Simulation summary

crystal; space group; case; theory; remark; result; experiment
intermetallic TiMoZn4; P4/mmm, no. 123; -; rev-vdW-DF2; -; computed energy band gap 0.0 eV; -
gallium aluminum antimonide (GaAl3Sb4); P-4m2, no. 115; -; SCAN; -; effective mass of electrons 0.15 m0; -
Cd3Hg2S3Te2; R3m, no. 160; -; PET-OMat-S (machine-learned potential); -; volume per atom 30 Å³ per atom; -
Al2AsP; R3m, no. 160; -; TASK; -; hole effective mass (harmonic mean over directions) 0.376 m0; -
barium palladium telluride (BaPdTe); F-43m, no. 216; -; HSE; -; computed energy band gap 1.4 eV; -
Ge; P43212; -1.5% biaxial strain in the (001) plane; LAK; -; volume per atom 22 Å³ per atom; unstrained Ge (P43212): volume 20.45 Å³/atom (diffraction)
intermetallic Au4AgIn; C2/m, no. 12; +1.6% uniaxial strain along [001], other dimensions held; r²SCAN; without LO-TO splitting; ω_max(Γ) 139 1/cm; -
intermetallic Ti3ReNi2; P4/mmm, no. 123; -1.5% uniaxial strain along [100]; HSE; -; volume per atom 14 Å³ per atom; -
cesium lithium lanthanum iodide (CsLi2LaI6); R3, no. 146; -; GGA-PBEsol; -; incompressibility 13 GPa; -
BiTeS; C2/m, no. 12; -; PET-OMAD-S (machine-learned potential); -; lowest optical phonon frequency at Γ (imaginary shown as negative) 33.31 1/cm; -
CdPb2S2Se; P-3m1, no. 164; at 3 GPa; r²SCAN; -; "lowest optical phonon frequency at Γ (imaginary shown as negative) 52.88 1/cm; average lattice thermal conductivity at 300 K 1.329 W/(m K); in-plane (⊥ c) lattice thermal conductivity at 300 K 1.251 W/(m K); κ_L along the c axis at 300 K 1.485 W/(m K); Tr(κ_L)/3 at 300 K with zero isotopic mass variance 1.331 W/(m K)"; -
MgMoO4; Cmcm; -; vdW-DF-cx; doubtful; effective mass of electrons 3.36 m0; -
titanium zirconium vanadium germanide (Ti2ZrVGe2); P-4m2, no. 115; -; GGA-PBEsol; -; electronic density of states near the Fermi level (within about 0.2 eV) 0.873 states/eV per atom; -
intermetallic Pd2Cu2Zn; I4/mmm, no. 139; -; HSE; -; lowest optical phonon frequency at Γ (imaginary shown as negative) 104.5 1/cm; -
PbCdSn2Se4; C2/m; +1.5% biaxial strain in the (010) plane; PET-OMat-S (machine-learned potential); -; volume per atom 28 Å³ per atom; -
yttrium copper manganese germanide (YCuMnGe2); I-4m2, no. 119; +1.5% uniaxial strain along [110], other dimensions held; r2SCAN+rVV10; -; "electronic density of states near the Fermi level (within about 0.2 eV) 0.398 states/eV per atom; spin polarisation near the Fermi level -36.13 %; largest on-site spin moment 3.651 μ_B; E_strain 2.020 meV per atom; applied uniaxial stress (σ > 0 for tension) 2.460 GPa"; -
GePb2Te3; C2/m; on the lattice of GeSn2Te3; PET-OMat-S (machine-learned potential); without LO-TO splitting; ω_max(Γ) 144 1/cm; -
hafnium gold gallium nitride (Hf4AuGaN2); P-6m2, no. 187; -; HSE; -; computed energy band gap 0.0 eV; -
LuYBi2; C2/m; -; HISS; -; computed energy band gap 0.0 eV; -
Al3Ir3TiHf2Mg3; Imm2, no. 44; +1.5% biaxial strain in the (001) plane, other dimensions held; r²SCAN; -; computed minimum direct energy gap 1.365 eV; -
strontium palladium fluoride (SrPdF6); Fm-3m, no. 225; -; r²SCAN; -; "lowest optical phonon frequency at Γ (imaginary shown as negative) -40.21 1/cm; average electronic part of the relative permittivity 2.169; orientationally averaged refractive index in the long-wavelength limit 1.473; refractive index difference n_e − n_o 0.000"; -
Cd5HgS4Te2; R3, no. 146; -; GGA-PBEsol; -; "elastic stiffness constant C33 82.81 GPa; elastic stiffness constant C44 12.80 GPa; Poisson's ratio ν_H in the Hill approximation 0.364; polycrystalline longitudinal sound velocity 3.528 km/s; polycrystalline shear wave velocity 1.631 km/s; elastic Debye temperature θ_D 180.8 K"; -
lanthanum platinum germanide (La2PtGe3); Imm2, no. 44; -; r²SCAN; -; volume per atom 23 Å³ per atom; -
Ga2Ag2Ir2TiHf; P-4m2, no. 115; on the lattice of HfTiIr2Cu2Ga2; HSE; -; electronic density of states near the Fermi level (within about 0.2 eV) 0.492 states/eV per atom; -